DFT results

1. hafnium(III) nitride (HfN) in #194: GGA-PBEsol average volume per atom 11.4 A^3/atom [lab value: HfN (Fm-3m): volume 11.53 Å³/atom (diffraction)]
2. Cd3Zn3S2Se4 in Pm: Stillinger-Weber (force field) average volume per atom 24.1 A^3/atom
3. Sr4SnS5 in #87: GGA-PBEsol average volume per atom 26.2 A^3/atom
4. α-elemental boron in #166: DFT-LDA average volume per atom 7.0 A^3/atom [lab value: volume 7.32 Å³/atom (diffraction)]